Calculated properties

Task: estimate the MACE-MPA-0 (machine-learned potential) result for InPt<sub>7</sub> in Fm-3m.
Answer: wavenumber of the lowest-lying optical phonon at the Brillouin zone centre (negative if imaginary) 68.86 cm^-1

Q: What does GFN1-xTB (tight binding) give for ordered InP<sub>0.5</sub>As<sub>0.5</sub> in P3m1?
A: The wavenumber of the lowest-lying optical phonon at the Brillouin zone centre (negative if imaginary) is 21.35 cm^-1.

Q: What does PBEsol+DMFT give for Ir2Co7Ni in P3m1 (at 20 GPa)?
A: The maximum long-time d-shell magnetic moment in the paramagnetic phase is 0.744 μB, the largest equal-time local magnetic moment of any d shell is 1.599 μB and the quasiparticle mass enhancement factor m*/m<sub>b</sub> is 1.908.

Task: estimate the HSE result for ordered Al<sub>0.75</sub>Ga<sub>0.25</sub>N in Pm-3m.
Answer: theoretical VBM–CBM gap 3.35 eV
Experiment gives Al0.75Ga0.25N (alloy, wurtzite, P63mc) a band gap of 5.25 eV (film, 300 K, deep-UV photoluminescence).

Task: estimate the DFT-LDA result for CsCl-type RhFe.
Answer: Debye temperature Θ<sub>D</sub> from the average sound velocity 392.1 K

Task: estimate the PET-OMAD-S (machine-learned potential) result for AlInZnTe<sub>4</sub> in I-4.
Answer: arithmetic mean of the Voigt and Reuss shear moduli 17.57 GPa, polycrystalline Young's modulus (Hill) 43.88 GPa, stiffness matrix element C11 43.66 GPa, stiffness matrix element C12 17.77 GPa, stiffness matrix element C13 23.75 GPa and stiffness matrix element C33 45.06 GPa

Q: What does HSEsol give for Pd<sub>2</sub>Se<sub>3</sub> in R-3m (at 3 GPa)?
A: The DOS within ~0.2 eV of E<sub>F</sub> is 0.421 states/eV per atom.

Q: What does PBEsol+D3 give for ordered AgAlSe<sub>0.5</sub>S<sub>1.5</sub> in C2?
A: The electron effective mass is 0.20 m0.

Task: estimate the PET-OMat-S (machine-learned potential) result for FeMn<sub>3</sub>Ti<sub>4</sub> in P4/mmm.
Answer: stiffness matrix element C44 46.91 GPa, ν<sub>VRH</sub> 0.329, v<sub>L</sub> (polycrystal) 6.137 km s⁻¹, v<sub>t</sub> (polycrystal) 3.098 km s⁻¹ and Debye temperature Θ<sub>D</sub> from the average sound velocity 437.4 K

Q: What does PET-MAD-S 1.6 (machine-learned potential) give for CdSiSbAs in I2<sub>1</sub>2<sub>1</sub>2<sub>1</sub>?
A: The heat of formation is -0.07 eV atom⁻¹.

Task: estimate the GGA-PBEsol result for PtPdCo<sub>4</sub> in Cm (in the Co<sub>4</sub>PdNi lattice).
Answer: DOS within ~0.2 eV of E<sub>F</sub> 0.938 states/eV per atom, spin polarisation in the vicinity of the Fermi level -63.70 % and largest atomic spin magnetic moment 1.784 μB

Q: What does DFT-LDA give for InN in P4<sub>2</sub>/mnm?
A: The heat of formation is -0.28 eV atom⁻¹.
As measured, InN (P63mc) has a formation enthalpy of -4.2 kcal/mol (298 K).